Calculated properties

Al2S2Se2Zn [C2]; G0W0 with the Wannier-Mott model (from r2SCAN) (remark: with the binding by the Wannier-Mott model); theoretical Eg^opt (G0W0+BSE) 4.12 eV; energy of the lowest-lying direct excitonic state at the G₀W₀+BSE level 4.21 eV
Al4Ba6O15Y2 [P2/c]; G0W0 with the Bethe-Salpeter equation (from r2SCAN); theoretical Eg^opt (G0W0+BSE) 5.72 eV; energy of the lowest-lying direct excitonic state at the G₀W₀+BSE level 5.72 eV; theoretical Eb of the optical-gap exciton 0.62 eV
F6Rb3Y [I4/mmm]; G0W0 with the Bethe-Salpeter equation (from r2SCAN); theoretical Eg^opt (G0W0+BSE) 7.97 eV; energy of the lowest-lying direct excitonic state at the G₀W₀+BSE level 7.98 eV; theoretical Eb of the optical-gap exciton 1.41 eV
O13P4Y2 [C2/c]; G0W0 with the Bethe-Salpeter equation (from r2SCAN); theoretical Eg^opt (G0W0+BSE) 7.73 eV; energy of the lowest-lying direct excitonic state at the G₀W₀+BSE level 7.76 eV; theoretical Eb of the optical-gap exciton 1.18 eV
AgGaMg2S4 [I-42m]; G0W0 with the Wannier-Mott model (from r2SCAN) (remark: estimated for the indirect exciton, with the direct one at 3.69 eV, and with the binding by the Wannier-Mott model); theoretical Eg^opt (G0W0+BSE) 3.60 eV
CdMg2Te3 [Cc]; G0W0 with the Wannier-Mott model (from r2SCAN) (remark: with the binding by the Wannier-Mott model); theoretical Eg^opt (G0W0+BSE) 3.16 eV; energy of the lowest-lying direct excitonic state at the G₀W₀+BSE level 3.16 eV
C14H7O3N2Cl2F [P-1]; G0W0 with the Bethe-Salpeter equation (from r2SCAN); theoretical Eg^opt (G0W0+BSE) 2.81 eV; energy of the lowest-lying direct excitonic state at the G₀W₀+BSE level 2.82 eV; theoretical Eb of the optical-gap exciton 1.84 eV; S1 exciton binding energy on the G₀W₀ band structure 1.84 eV
yttrium gallium garnet (Ga5O12Y3); G0W0 with the Bethe-Salpeter equation (from r2SCAN); theoretical Eg^opt (G0W0+BSE) 5.74 eV; energy of the lowest-lying direct excitonic state at the G₀W₀+BSE level 5.74 eV; theoretical Eb of the optical-gap exciton 0.30 eV [lab value: optical gap 5.5 eV (295 K, absorption onset)]
BCLi [P6_3/mmc]; G0W0 with the Wannier-Mott model (from r2SCAN) (remark: estimated for the indirect exciton, with the direct one at 2.05 eV, and with the binding by the Wannier-Mott model); theoretical Eg^opt (G0W0+BSE) 1.71 eV
GaPS2Se2 [P222]; G0W0 with the Bethe-Salpeter equation (from r2SCAN) (remark: estimated for the indirect exciton, with the direct one at 2.46 eV); theoretical Eg^opt (G0W0+BSE) 2.20 eV
NaSnSbTe3 [P3m1]; G0W0 with the Wannier-Mott model (from r2SCAN) (remark: with the binding by the Wannier-Mott model); theoretical Eg^opt (G0W0+BSE) 0.84 eV; energy of the lowest-lying direct excitonic state at the G₀W₀+BSE level 0.84 eV
Ruddlesden-Popper O4Sr2Ti; G0W0 with the Bethe-Salpeter equation (from r2SCAN) (remark: estimated for the indirect exciton, with the direct one at 3.87 eV); theoretical Eg^opt (G0W0+BSE) 3.58 eV [lab value: band gap 3.5 eV (powder, UV-Vis against BaSO4)]
In2O5P [P-1]; G0W0 with the Bethe-Salpeter equation (from r2SCAN) (remark: estimated for the indirect exciton, with the direct one at 3.73 eV); theoretical Eg^opt (G0W0+BSE) 3.53 eV
ordered Cd0.5Zn0.5S [P-4m2]; G0W0 with the Wannier-Mott model (from r2SCAN) (remark: with the binding by the Wannier-Mott model); theoretical Eg^opt (G0W0+BSE) 2.78 eV; energy of the lowest-lying direct excitonic state at the G₀W₀+BSE level 2.78 eV
CsO3P [P2_1/c]; G0W0 with the Bethe-Salpeter equation (from r2SCAN); theoretical Eg^opt (G0W0+BSE) 7.72 eV; energy of the lowest-lying direct excitonic state at the G₀W₀+BSE level 7.72 eV; theoretical Eb of the optical-gap exciton 1.13 eV
Rb2Sb2Te5 [P-1]; G0W0 with the Wannier-Mott model (from r2SCAN) (remark: estimated for the indirect exciton, with the direct one at 1.07 eV, and with the binding by the Wannier-Mott model); theoretical Eg^opt (G0W0+BSE) 0.81 eV